First-principles data

We ran PET-OMat-S (machine-learned potential) on wurtzite BeTe in P63mc (+1.5% uniaxial strain along [11-20]) and found that its atomic volume is 22.9 A^3/atom.
We ran SevenNet-l3i5 (machine-learned potential) on L12 Ni3Ti and found that its atomic volume is 11.7 A^3/atom. In experiments on Ni3Ti (P63/mmc), the volume is 11.67 Å³/atom (diffraction).
We ran MACE-MPA-0 (machine-learned potential) on TaGeC2 in P63mc, #186 (remark: doubtful: it relaxed to a cell whose proportions differ from the given one's by over 8%) and found that its atomic volume is 13.2 A^3/atom.
We ran PET-OMAD-S (machine-learned potential) on HgZnSeTe in Pmm2 and found that its atomic volume is 28.2 A^3/atom.